First-principles data

ZnO [F-43m]; the study of doping limits (r2SCAN, against HSE06's band edges); n-type Fermi-level pinning position below the conduction band edge -2.05 eV; p-type dopability limit above the valence band edge -0.01 eV
TiNbIr3 [I4mm, No. 107], (001)-oriented surface, slab: large; BEEF-vdW, on RPBE's structures; E_ads(H) from BEEF-vdW -0.12 eV
Ra2Nb2O7 [Cmc2_1, No. 36]; r2SCAN+rVV10; V/N 15.6 Å³ per atom
CuCrP2Se6 [C2, No. 5]; HSE06; calculated bandgap 1.37 eV
ZnCr2O5 [Cmcm, No. 63]; HSE06; calculated bandgap 2.62 eV
CsCa8Ga9Ta2Si6TeO42 [C2]; r2SCANh; calculated bandgap 4.93 eV
Sc2GeO5 [P2_1/m, No. 11]; a learned potential, on a structure that the potential relaxed and DFT didn't; V_MLIP (MLIP-relaxed geometry, not DFT-relaxed) 12.78 Å³ per atom; E_f (MLIP energy and geometry, not DFT-relaxed) -3.204 eV per atom; MLP-predicted formation energy with respect to competing phases for a structure relaxed by the MLP only, without DFT 59 meV atom⁻¹ [measured: Sc2GeO5 (C2/c): volume = 12.69 Å³/atom (diffraction)]
Ru7IrB16 [Pmm2, No. 25]; r2SCAN; B0 297 GPa
(CO2)(TeF6) [P-1], (101) surface; r2SCAN+rVV10; surface energy per unit area 0.09 J/m²
TiAs [P63/mmc], (10-12) surface; r2SCAN; WF 3.59 eV
Cs2ZnSnSe4 [P2/c]; HSE06; calculated bandgap 2.83 eV
GeSb2Br2 [P-3m1, No. 164], (01-13)-oriented surface; r2SCAN+rVV10; surface energy per unit area 0.36 J/m²